formula  symmetry  case  theory  result  experiment
orthorhombic GeSe  -  uniaxial [010] strain of +1%  r²SCAN+rVV10  calculated E<sub>g</sub> 1.07 eV  unstrained GeSe (Pnma): band gap 1.0 eV (single crystal, optical absorption)
LaCo<sub>2</sub>BSi  I4mm, no. 107  -  r2SCAN meta-GGA  mean atomic volume 14.9 Å³ per atom  -